DFT results

tetragonal HfCu₂Zn in P4/mmm was studied in PBEsol, where its formation energy from the elements equals 0.00 eV atom⁻¹.
Within PBEsol, BaThF6 in Fm-3m is found to have a formation energy from the elements of -3.98 eV atom⁻¹.
Within r2SCAN, cubic MnRuNiAl in F4̄3m (+1.5% [001] uniaxial strain) (remark: without LO-TO splitting) is found to have a highest Γ-point phonon frequency of 323 1/cm.
L21 NbRu₂Al (+1.5% [111] uniaxial strain) was studied in PBEsol, where its lowest Γ-point phonon frequency excluding acoustic modes (imaginary reported as negative) equals 194.4 1/cm.
Within r2SCAN, L12 Ag₃In (+0.5% [111] uniaxial strain) (remark: doubtful: the k-mesh, or the interpolation on it, may be too coarse) is found to have an a-axis lattice constant of 4.189 Å, a D_calc of 9.903 g/cm³, an average nearest-neighbor distance of 2.955 Å, a minimum distance from Ag to its nearest neighbors of 2.955 Å, a maximum distance from Ag to its first-shell neighbors of 2.969 Å and a mean transverse normal strain of -0.222 %. As measured, unstrained Ag3In (Pm-3m) has a = 4.144 Å (diffraction).
rhombohedral Ga₅P₄As in R3m was studied in r2SCAN, where its calculated band gap equals 1.64 eV. In experiments on GaP0.8As0.2 (alloy, F-43m), the band gap is 2.06 eV (polycrystal, indirect, photovoltaic and luminescence).
monoclinic AlB₃N₄ in Cm (-0.8% [100] uniaxial strain) was studied in GFN1-xTB (tight binding) (remark: doubtful: it relaxed to a cell whose proportions differ from the given one's by over 8%), where its strain energy per atom equals 0.136 meV atom⁻¹ and its axial stress under uniaxial loading (tensile positive) equals -0.598 GPa.
Within r2SCAN, AgInSe2 in R-3m (-1.5% uniaxial strain along [1-100]) (remark: without LO-TO splitting) is found to have a highest Γ-point phonon frequency of 178 1/cm. In experiments on unstrained AgInSe2 (I-42d), the highest zone-centre phonon is 219 cm⁻¹ (single crystal, polarised far-infrared reflectivity at room temperature).
orthorhombic PdP₂O₆ in Pmna (+1.5% [100] uniaxial strain) was studied in r2SCANh, where its calculated minimum vertical band gap equals 3.294 eV.
InAl4As2Sb3 in Cm (+2% uniaxial strain along [010], other dimensions held) was studied in PET-OMAD-S+D3(BJ) (machine-learned potential), where its strain energy per atom equals 3.250 meV atom⁻¹ and its axial stress under uniaxial loading (tensile positive) equals 1.940 GPa.
trigonal W₃MoS₂Se₆ in P3m1 (-0.75% (0001) biaxial strain) was studied in HSE06+D3(BJ), where its calculated band gap equals 1.21 eV.
Within r2SCAN+D3(BJ), monoclinic ZrSSe in P2₁/m is found to have a calculated minimum vertical band gap of 1.081 eV.
Within r2SCAN, rhombohedral HgMg₅S₄Te₂ in R3 (remark: without LO-TO splitting) is found to have a highest Γ-point phonon frequency of 350 1/cm.
B33 NiTi in Cmcm (-1% biaxial strain in the (001) plane) was studied in PBEsol, where its V/N equals 13.2 Å^3/atom. Measurements on unstrained NiTi (P21/m) find a volume of 13.73 Å³/atom (diffraction).
Within PBEsol, monoclinic AgIn₂NiBiSb in C2 (at 8 GPa) is found to have a V/N of 19.6 Å^3/atom.
Within HSE06, orthorhombic WVSiGe₃ in Amm2 is found to have an electronic DOS in a window of about ±0.2 eV centered on the Fermi energy of 0.287 states/eV per atom.
monoclinic CuHg₂InTe₄ in Cm was studied in HSE06, where its calculated band gap equals 0.43 eV.
rhombohedral Ir₃PtRh₄ in R3̄m was studied in HSE06, where its compression modulus equals 332 GPa.
CuBiOTe in P4/nmm was studied in vdW-DF-cx, where its electronic DOS in a window of about ±0.2 eV centered on the Fermi energy equals 0.111 states/eV per atom.
ScZn2 in P6/mmm (-2% biaxial strain in the (0001) plane) was studied in PET-OMat-S (machine-learned potential), where its V/N equals 17.2 Å^3/atom.
trigonal Sn₃Pt₂S₈Se₂ in P3m1 was studied in optB86b-vdW (remark: doubtful: the gap is so narrow that the bands may be inverted), where its hole conductivity effective mass (directional harmonic mean) equals 1.517 m0.
monoclinic Sr₄CdHgAs₄ in Cm (+1% (001) biaxial strain) was studied in r2SCAN, where its lowest Γ-point phonon frequency excluding acoustic modes (imaginary reported as negative) equals 44.92 1/cm.
HfTiNi2Ge2 in R3m was studied in HISS, where its calculated band gap equals 0.74 eV.
Within optPBE-vdW, tetragonal TaNiGa in I4mm is found to have a formation energy from the elements of -0.26 eV atom⁻¹.